Calculated properties

Crystal, Space group, Case, Method, Remark, Result, measured
InAu2Sb, P-6m2, -, r2SCAN, -, lowest optical phonon frequency at Γ (imaginary shown as negative) 51.86 cm-1; ρph(300 K) in the ab plane 14.41 μΩ-cm; c-axis ρe-ph at room temperature 21.45 μΩ-cm; λ 0.531; electronic mean free path at room temperature 8.719 nm, -
α-zirconium, -, external pressure of 1.5 GPa, PBEsol, -, stiffness matrix element C13 77.29 GPa; stiffness matrix element C33 179.5 GPa; stiffness matrix element C44 21.67 GPa; Poisson's ratio (Voigt–Reuss–Hill average) 0.364; vL (polycrystal) 4.601 km s⁻¹; polycrystalline transverse sound velocity 2.128 km s⁻¹, "Zr (P63/mmc) at ambient pressure: C13 = 65.3 GPa (single crystal, ultrasonic), Poisson's ratio = 0.355 (298 K), longitudinal speed of sound = 4.65 km/s (polycrystal, 293 K), transverse speed of sound = 2.361 km/s (polycrystal, ultrasonic interferometry); Zr (hcp, P63/mmc) at ambient pressure: C33 = 164.8 GPa (single crystal, 298 K); Zr (hexagonal, P63/mmc) at ambient pressure: C44 = 32 GPa (single crystal, 293 K)"
molybdenum monoboride, "P-6m2, hexagonal", -, PBEsol, without LO-TO splitting, highest phonon wavenumber at q = 0 (without LO–TO splitting) 607 cm-1, -
rock-salt calcium sulfide, "Fm-3m, cubic", +0.8% equibiaxial strain in (111), PBEsol, -, calculated band gap 2.1 eV, unstrained CaS (Fm-3m): band gap = 4.4 eV